DFT results

formula & space group & system & method & remark & result & observed \\
\hline
Fe$_{4}$Si$_{3}$Ti & P4/mmm & - & PBEsol & without LO-TO splitting & highest zone-center phonon 476 cm⁻¹ & - \\
SRO (SrRuO$_{3}$) & I4/mcm & +2% [001] uniaxial strain & PBEsol & - & density of states within about 0.2 eV of the Fermi level 0.515 states/eV per atom; spin polarisation near the Fermi level -14.65 %; largest spin moment on one atom 0.980 μB; energy relative to the unstrained cell 3.568 meV/atom; uniaxial stress, positive in tension 4.489 GPa & unstrained SrRuO3 (Pnma): ordered moment = 1.4 μB (for Ru, neutron powder diffraction) \\
GeMo$_{2}$Si$_{7}$W$_{2}$ & I4mm & - & AM05 & - & density of states within about 0.4 eV of the Fermi level 0.137 states/eV per atom & - \\
CaCdSe2 & R-3m & - & PBEsol & - & static dielectric constant 19.3 & - \\
AlLa$_{2}$ & P4/mmm & - & PBEsol & - & formation energy -0.21 eV per atom & - \\
SSe$_{2}$Sr$_{3}$ & P$\bar{3}$m1 & - & M05 & - & calculated band gap 4.34 eV & - \\
S$_{3}$Se$_{3}$VZr$_{2}$ & P1 & - & HSE06+D3(BJ) & - & volume 21.2 Å³ per atom & - \\
CuHfSe$_{3}$Tl & Cmcm & - & PET-OMAD-S (machine-learned potential) & - & formation energy -0.85 eV per atom & - \\
cubic zinc selenide & - & +0.5% [110] uniaxial strain & PBEsol & - & lowest optical phonon at the zone centre (negative if imaginary) 208.4 cm⁻¹; mean lattice thermal conductivity at 300 K 19.24 W/(m K); mean lattice thermal conductivity at 300 K with a single isotope of each element 20.25 W/(m K) & unstrained ZnSe (cubic, F-43m): thermal conductivity = 18 W/(m K) (single crystal) \\
Ti$_{2}$W$_{3}$ & R$\bar{3}$m & - & PBEsol & - & lowest optical phonon at the zone centre (negative if imaginary) 148.1 cm⁻¹ & - \\
As$_{2}$Ga$_{3}$P & I$\bar{4}$m2 & - & r2SCAN & - & lowest optical phonon at the zone centre (negative if imaginary) 76.65 cm⁻¹; mean lattice thermal conductivity at 300 K 36.35 W/(m K); lattice thermal conductivity across the c axis at 300 K 39.47 W/(m K); mean lattice thermal conductivity at 300 K with a single isotope of each element 37.19 W/(m K) & - \\
Fe2Pt3Co & C2/m & - & N12 & - & formation energy -0.15 eV per atom & - \\